Formula & Space group & experimental value & Theory & Result \\
\hline
rhombohedral WNb$_{2}$Mo$_{3}$Co$_{7}$ & #160 & - & DFT (PBEsol) & calculated band-gap energy 0.00 eV \\
orthorhombic AlTaO$_{4}$ & #65 & AlTaO4 (C2/m): volume = 11.73 Å³/atom (diffraction) & WC & cell volume per atom 10.4 Å³ per atom \\